Calculated properties

| formula | space group | system | theory | result | experimental value |
|---|---|---|---|---|---|
| PaTc2Si | No. 225 | - | PET-OMat, Reuss's bound at 300 K (on a structure that the potential relaxed and DFT didn't) | MLIP-predicted bulk modulus (Reuss average) at 300 K 180 GPa | - |
| YFeSi2 | No. 11 | - | DFT-r2SCAN | atomic volume 16.2 Å3/atom | - |
| CuGe2P3 | No. 44 | - | DFT-HSE06 | ΔHf -0.13 eV/atom | - |
| InSnF3 | P4mm | - | r²SCANh | atomic volume 21.3 Å3/atom | - |
| BaB2O3F2 | No. 5 | - | DFT-r2SCAN | ΔHf -3.15 eV/atom | - |
| As3PS6 | No. 1 | - | r²SCAN+D4 | net magnetization 0.00 μB per atom | - |
| RbSbO2 | C2/c | - | G₀W₀@r²SCAN (with r²SCAN's spin-orbit coupling added) | calculated lowest direct G₀W₀ quasiparticle gap including SOC 4.16 eV; calculated difference between the direct and fundamental band gaps (G0W0+SOC) 0.00 eV | - |
| NaLiIn2 | F-43m | - | DFT-PBE | calculated electronic band gap 0.00 eV | - |
| NbC2O4 | No. 8 | - | r²SCAN+rVV10 | net magnetization 0.00 μB per atom | - |
| CsHg3As2 | P-3m1 | - | DFT-r2SCAN | theoretical density 7.70 g/cm3; electronic DOS g(EF) 0.54 per eV per atom | - |
| tetragonal rubidium hexaiodotellurate | No. 128 | - | r²SCAN+rVV10 | ΔHf -0.89 eV/atom | - |
| NaMgSbO4 | No. 74 | - | DFT-r2SCAN | atomic volume 12.5 Å3/atom | - |
| Ti2CuN | No. 194 | - | DFT-r2SCAN | atomic volume 12.4 Å3/atom | - |
| LiCd2BrCl4 | Cm | - | r²SCAN+D4 | ΔHf -1.50 eV/atom | - |
| rhombohedral Ir3Te8 | - | - | r²SCAN+rVV10 | minimum plasma energy over polarizations 1.67 eV; solar absorptivity of a planar surface 54 %; second-largest principal plasma energy ħω_p as a fraction of the largest 1; volume-normalized absorption cross-section of a small spherical particle in water, averaged over λ = 400–700 nm 7.7 μm² per μm³ | - |
| LaSeBr | No. 62 | temperature: 300 | Boltzmann equation in r²SCAN+rVV10 | directionally averaged lattice thermal conductivity κL at 300 K from the r2SCAN phonon BTE 0.70 W/(m·K) | - |
| Cs2Ge2IBr5 | No. 6 | - | r²SCAN+rVV10 | mean effective mass m* of the heavier charge carrier 0.16 m_0 | - |
| TiH4As2O9 | No. 79 | start: r²SCAN | GW (G₀W₀@r²SCAN) | calculated electronic band gap 6.47 eV | - |
| SrSn2Cl6 | No. 62 | - | DFT-HSE06 | calculated electronic band gap 4.09 eV | - |
| SrPt3Be2 | No. 191 | - | PBEsol with the coupling to phonons | Sommerfeld constant γ 5.38 mJ/(mol K²) | - |
| SrZn2 | No. 191 | wavelength: 633, thickness: 10 | PBEsol, for the best-conducting or the mean polarisation | lowest plasmon energy for the most conductive or the average polarisation 10.23 eV | - |
| delafossite AgTaN2 | - | - | r²SCAN+rVV10 | net magnetization 0.00 μB per atom | - |
| Sr3Nb6Si4O26 | No. 157 | - | DFT-r2SCAN | net magnetization 0.00 μB per atom | - |
| Sn4As3I | No. 166 | - | r²SCAN+rVV10 | net magnetization 0.00 μB per atom | - |
| RhSn4 | No. 152 | - | DFT-r2SCAN | ΔHf -0.22 eV/atom | - |
| Sr2CdAs2 | No. 36 | - | DFT-r2SCAN | average electron effective mass 0.15 m_0 | - |
| CsRbAuF | No. 63 | - | r²SCAN+rVV10 | incompressibility 19 GPa | - |
| Li2Pd | P6/mmm | temperature: 300 | self-consistent phonons (a learned potential corrected by PBEsol, on DFT's structure as the potential relaxed it when warm) | minimum static SCPH frequency in the superlattice at 300 K with a PBEsol-corrected potential -58 1/cm; static ω_min of the cell-doubling modes (SCPH, 300 K, PBEsol-corrected potential) 42 1/cm; static frequency of the lowest zone-centre optic mode at 300 K from SCPH using a potential corrected to PBEsol -58 1/cm; anharmonicity measure σ at 300 K (SCPH, PBEsol-corrected potential) 0.32; atomic volume at 300 K from SCPH with a PBEsol-corrected machine-learning potential 13.95 Å3/atom | volume 14.02 Å³/atom (diffraction) |
| K3Cu3S4 | P-6m2 | wavelength: 633, thickness: 10 | r²SCAN, for the best-conducting or the mean polarisation | lowest plasmon energy for the most conductive or the average polarisation 1.93 eV | - |
| LuZr3S6 | No. 12 | - | DFT-PBEsol | net magnetization 0.00 μB per atom | - |
| dicalcium silicide (Ca2Si) | No. 164 | - | HSE06+D3 | theoretical density 2.21 g/cm3; formation energy with respect to competing phases 346 meV atom⁻¹ | Ca2Si (Pnma): density 2.12 g/cm³ (X-ray density) |
| Ca2Ge3 | No. 127 | - | DFT-r2SCAN | ΔHf -0.54 eV/atom | - |